{"formula": "tetragonal ScInN₂", "sg": "P4/nmm", "xc": "GGA-PBEsol", "average volume per atom [A^3/atom]": 12}
{"formula": "anatase titanium dioxide", "sg": "I4₁/amd", "case": "at a pressure of 2.5 GPa", "xc": "LDA", "average volume per atom [A^3/atom]": 11, "expt.": "TiO2 (I41/amd) at ambient pressure: volume 11.17 Å³/atom (diffraction)"}
{"formula": "trigonal Bi₂O₂S (bismuth oxysulfide)", "sg": "P3̄m1", "xc": "GGA-PBE", "average volume per atom [A^3/atom]": 19}
{"formula": "trigonal AlBN₂", "sg": "P3m1", "case": "+2.4% biaxial strain parallel to (101̄0)", "xc": "GGA-PBEsol", "average volume per atom [A^3/atom]": 8}